compound & space group & system & functional & remark & result & expt. \\
\hline
CClN & Imm2 & - & EV93 & - & mean clamped-ion dielectric constant 2.151; long-wavelength refractive index n$_∞$ averaged over polarisation directions 1.467 & - \\
Hf6CN2 & P-31m & - & SevenNet-0 (machine-learned potential) & - & minimum optical phonon frequency ω$_{min}$ at the Γ point (imaginary modes negative) 100.5 cm^-1 & - \\
BiInPd$_2$Sn & C2/m & - & r2SCAN+SOC & - & density of states within about 0.2 eV of the Fermi energy 0.410 states/eV per atom & - \\
NbSn$_2$TaY$_2$ & P$\bar{4}$m2 & +3% shear, axes [110] and [001] & MVS & - & density of states within about 0.2 eV of the Fermi energy 0.929 states/eV per atom & - \\
Cu$_3$Ge$_4$O$_{12}$Sr & Im$\bar{3}$ & - & r²SCAN & doubtful & harmonic average of the effective mass of holes over crystal directions 4.352 mₑ & - \\
Ni2Si & P63/mmc & on the lattice of Pt2Si & LAK & - & density of states within about 0.2 eV of the Fermi energy 0.513 states/eV per atom; spin polarisation of the electronic states near the Fermi level -19.08 %; maximum local spin moment 0.387 Bohr magnetons & - \\
CdHgS$_2$ & Pna2$_1$ & +1.5% biaxial strain parallel to (001), zero out-of-plane strain & r²SCAN & - & harmonic average of the effective mass of holes over crystal directions 0.222 mₑ; strain-induced change in total energy 4.653 meV per atom; average of the two in-plane principal stresses (tension taken as positive) 1.878 GPa & - \\
RhTa$_2$V$_3$ & R$\bar{3}$m & - & r²SCAN & - & crystallographic density D$_x$ 11.41 g/cc; average nearest-neighbor distance 2.640 Å; lattice parameter along the a axis 4.977 Å; c-axis lattice parameter 12.56 Å; mean bond length between the Ta site and its 16 nearest neighbours 2.981 Å & - \\
tetragonal perovskite BaO$_3$Ti & - & - & GGA-PBEsol & doubtful: two programs disagree under PBEsol & median of the energy distribution of optical transitions 6.141 eV & - \\
Br$_5$ClGeRb$_2$ & I4mm & (001) in-plane biaxial strain of +0.8% & HSE & - & effective mass of electrons 0.45 mₑ & - \\
BaBiHgK & F$\bar{4}$3m & - & WC & - & calculated band gap E$_g$ 0.63 eV & - \\
MgZrPd2 & P63/mmc & - & HSE & without LO-TO splitting & maximum zone-center phonon frequency (no LO-TO splitting) 314 cm^-1 & - \\
Al$_3$Ru & P6$_3$/mmc & (11$\bar{2}$0) in-plane biaxial strain of +2% & r²SCAN & doubtful: the average over energy may be far from the value at the Fermi level itself, and can even change the other way & density of states within about 0.2 eV of the Fermi energy 0.240 states/eV per atom & - \\
Np$_2$Rh$_2$Zn & P4/mbm & - & r²SCAN & - & density of states within about 0.2 eV of the Fermi energy 1.383 states/eV per atom; spin polarisation of the electronic states near the Fermi level 54.11 %; maximum local spin moment 3.530 Bohr magnetons & - \\
O$_6$Sr$_3$W & C2/m & +2% biaxial strain parallel to (010), zero out-of-plane strain & SevenNet-l3i5 (machine-learned potential) & - & strain-induced change in total energy 9.012 meV per atom; average of the two in-plane principal stresses (tension taken as positive) 4.420 GPa & - \\
RbS$_2$Sc & P6$_3$/mmc & cell parameters taken from CsScS$_2$ & GGA-PBEsol & - & effective mass of electrons 0.68 mₑ & - \\
Mo$_2$ReTe$_8$V & Imm2 & (010) in-plane biaxial strain of -1% & r2SCAN+rVV10 & - & first-shell Re bond distance (max.) 2.687 Å; out-of-plane strain ε$_⊥$ for the (010) orientation 0.553 % & - \\
Ag$_2$Cu$_3$FeSn$_6$ & P3m1 & - & DFT-LDA & - & density of states within about 0.4 eV of the Fermi energy 0.567 states/eV per atom; spin polarisation of the electronic states near the Fermi level -28.31 %; maximum local spin moment 1.837 Bohr magnetons & - \\
AuCu$_2$GaSc$_4$ & R$\bar{3}$m & - & r²SCAN & - & lattice parameter along the a axis 4.671 Å; c-axis lattice parameter 22.94 Å; crystallographic density D$_x$ 6.594 g/cc; average nearest-neighbor distance 2.824 Å & - \\
Hf2WAl2Ga & C2/m & - & r²SCAN & - & minimum distance from W to its nearest neighbors 2.648 Å; first-shell W bond distance (max.) 2.653 Å & - \\
Ba$_2$GeMg$_2$Si & Pmc2$_1$ & - & MACE-MPA-0 (machine-learned potential) & - & E$_{form}$ -0.42 eV/atom & - \\
Ag$_3$Bi$_2$Ce & P$\bar{3}$m1 & - & GGA-PBEsol & - & net magnetic moment μ 0.16 μB/atom & - \\
A15 SnTa$_3$ & - & at 4 GPa & r2SCAN-L & - & density of states within about 0.2 eV of the Fermi energy 1.115 states/eV per atom & - \\
CuRu$_3$ & Pmm2 & - & GGA-PBEsol & without LO-TO splitting & maximum zone-center phonon frequency (no LO-TO splitting) 257 cm^-1 & - \\
Ba3ZnAs2O & P4/mmm & at 2 GPa & PBE0 & - & E$_{onset}$ (α = 10 μm⁻¹) 2.667 eV; reflectance at 589 nm 19.27 %; real part of the complex refractive index at 589 nm 2.557; extinction coefficient k at 589 nm 0.132; real part of the complex refractive index at 193 nm 2.041; extinction coefficient k at 193 nm 1.669 & - \\
HgLaPb & P6$_3$mc & - & LAK & - & density of states within about 0.2 eV of the Fermi energy 0.598 states/eV per atom & - \\
MoRu$_2$Ti & P4/mmm & (100) in-plane biaxial strain of -0.8% & r²SCAN & doubtful: the average over energy may be far from the value at the Fermi level itself, and can even change the other way & density of states within about 0.2 eV of the Fermi energy 0.696 states/eV per atom & - \\
cubic Laves phase Ni$_2$Np & - & - & GGA-PBEsol & - & crystallographic density D$_x$ 14.20 g/cc; average nearest-neighbor distance 2.588 Å; lattice parameter along the a axis 6.922 Å; mean bond length between the Ni site and its 6 nearest neighbours 2.447 Å & a = 7.098 Å (Laves phase, polycrystal) \\
MgSe & R$\bar{3}$m & - & MVS & - & effective mass of electrons 0.28 mₑ & - \\
CuIn$_5$ & Cmmm & - & r²SCAN & - & V/N 23.3 Å³/atom & - \\
Cd$_4$Mg$_3$S$_2$Se$_5$ & R3m & (11$\bar{2}$0) in-plane biaxial strain of +1.2% & PBEsol+D3 & - & calculated band gap E$_g$ 0.00 eV & - \\
O$_3$PbSn & I4/mcm & - & PET-MAD-S 1.6 (machine-learned potential) & - & V/N 13.5 Å³/atom & O3PbSn (Fd-3m): volume = 15.39 Å³/atom (diffraction) \\